DFT results

* trigonal B1 C2 Hf2 Zr1 in P3m1, no. 156, $\mathrm{Ti_{Zr}}$ defect, site fraction 1/4: DFT-PBE lattice parameter a 3.295 Å, unit cell dimension c 8.281 Å, average distance from the dopant site to its 6 nearest neighbors 2.312 Å, volumetric strain based on volume per atom -1.707 %
* tetragonal In3 Ru1 in P4$_2$/mnm, no. 136: DFT (r2SCAN) lattice parameter a 7.030 Å, unit cell dimension c 7.306 Å, mass per unit volume 8.195 g/cm³, nearest-neighbor distance averaged over all atoms 2.672 Å, shortest interatomic distance 2.655 Å; vs expt.: a = 6.995, c = 7.236 Å (powder X-ray diffraction)
* cubic ordered PbTe$_{0.25}$Se$_{0.75}$ in Pm-3m, no. 221, $\mathrm{Al_{Pb}}$ defect (next to 4 Se and 2 Te), site fraction 1/16: DFT-PBEsol lattice parameter a 6.189 Å, average distance from the dopant site to its 6 nearest neighbors 2.983 Å, volumetric strain based on volume per atom -0.532 %
* trigonal S3 Se1 Sn1 Zr1 in P3m1, no. 156, $\mathrm{Cl_{S}}$ defect (site 2 of 3), site fraction 1/12: r2SCAN+D3(BJ) lattice parameter a 3.718 Å, unit cell dimension c 11.95 Å, average distance from the dopant site to its 3 nearest neighbors 2.763 Å, volumetric strain based on volume per atom 0.863 %
* TaMo3S6Se2 in Pm, N substituting for S (site 2 of 6), 1 in 12: PBE+D3(BJ) lattice parameter a 5.552 Å, lattice constant b 3.212 Å, unit cell dimension c 12.22 Å, average distance from the dopant site to its 3 nearest neighbors 2.001 Å, volumetric strain based on volume per atom -0.333 %
* ZnFe2O4 in I41/amd: DFT-PBE lattice parameter a 5.963 Å, unit cell dimension c 8.628 Å
* orthorhombic Al2 Ga1 O6 Sc1 in Imm2, no. 44, $\mathrm{N_{O}}$ defect (next to 2 Al and 1 Sc), site fraction 1/24: DFT (r2SCAN) lattice parameter a 5.182 Å, lattice constant b 7.477 Å, unit cell dimension c 4.858 Å, average distance from the dopant site to its 3 nearest neighbors 1.989 Å, volumetric strain based on volume per atom 0.913 %
* triclinic ordered Si$_{0.5}$Ge$_{0.5}$ in P1, no. 1: DFT-PBE lattice parameter a 3.975 Å, lattice constant b 7.940 Å, unit cell dimension c 8.857 Å
* tetragonal Ga1 In2 P1 Sb2 in I-4m2, no. 119: DFT (r2SCAN) lattice parameter a 4.377 Å, unit cell dimension c 18.65 Å, mass per unit volume 5.335 g/cm³, nearest-neighbor distance averaged over all atoms 2.632 Å, average distance between In and its 4 nearest neighbours 2.701 Å
* Ge3Si5 in Pmm2, P substituting for Ge (site 2 of 2), under +1.5% of biaxial strain in the (001) plane, 1 in 12: DFT-PBEsol lattice parameter a 3.969 Å, lattice constant b 7.935 Å, unit cell dimension c 5.399 Å, average distance from the dopant site to its 4 nearest neighbors 2.356 Å, volumetric strain based on volume per atom -1.098 %
* GaAlN2 in P3m1, O substituting for N (next to 4 Al), 25% O: DFT-PBEsol lattice parameter a 3.163 Å, unit cell dimension c 10.42 Å, average distance from the dopant site to its 4 nearest neighbors 1.981 Å, volumetric strain based on volume per atom 3.409 %
* orthorhombic Mo2 Se8 Ta1 W1 in Pmm2, no. 25: PBE+D3(BJ) lattice parameter a 3.318 Å, lattice constant b 12.62 Å, unit cell dimension c 5.754 Å
* trigonal C3 Si2 Ti1 in P3m1, no. 156, $\mathrm{Hf_{Ti}}$ defect (site 1 of 2), site fraction 1/8: DFT-PBEsol lattice parameter a 3.155 Å, unit cell dimension c 15.71 Å, average distance from the dopant site to its 4 nearest neighbors 2.095 Å, volumetric strain based on volume per atom 1.053 %
* wurtzite ZnS in P6$_3$mc, no. 186, $\mathrm{Fe_{Zn}}$ defect, Fe doping level: 25%: DFT-PBE lattice parameter a 3.822 Å, unit cell dimension c 6.317 Å, average distance from the dopant site to its 4 nearest neighbors 2.338 Å, volumetric strain based on volume per atom -1.079 %
* SnSi4C5 in P3m1, B substituting for C (site 3 of 5), 1 in 20: DFT (LDA) lattice parameter a 3.166 Å, unit cell dimension c 13.08 Å, average distance from the dopant site to its 4 nearest neighbors 1.951 Å, volumetric strain based on volume per atom 0.985 %
* C15 TaV$_2$: DFT (r2SCAN) lattice parameter a 7.109 Å; vs expt.: a = 7.16 Å (MgCu2 type, neutron diffraction)